Calculated properties

1. Ca2VN3 (C2/c), +2.25% biaxial strain in the (001) plane: GGA-PBEsol (remark: without LO-TO splitting) highest zone-center phonon 914 cm-1
2. Y$_{6}$ScGaN$_{8}$ (C2/m): PET-OMat-S (machine-learned potential) (remark: without LO-TO splitting) highest zone-center phonon 569 cm-1
3. zinc germanium dinitride (P3m1), +2.4% strain along [11$\bar{2}$0], no Poisson relaxation: GGA-PBE (remark: without LO-TO splitting) highest zone-center phonon 728 cm-1 [experiment: unstrained ZnGeN2 (Pna21): highest zone-centre phonon 785.9 cm⁻¹ (single crystal, polarized micro-Raman)]
4. LaBiAl$_{2}$O$_{6}$ (P$\bar{3}$m1): SevenNet-0 (machine-learned potential) (remark: without LO-TO splitting) highest zone-center phonon 824 cm-1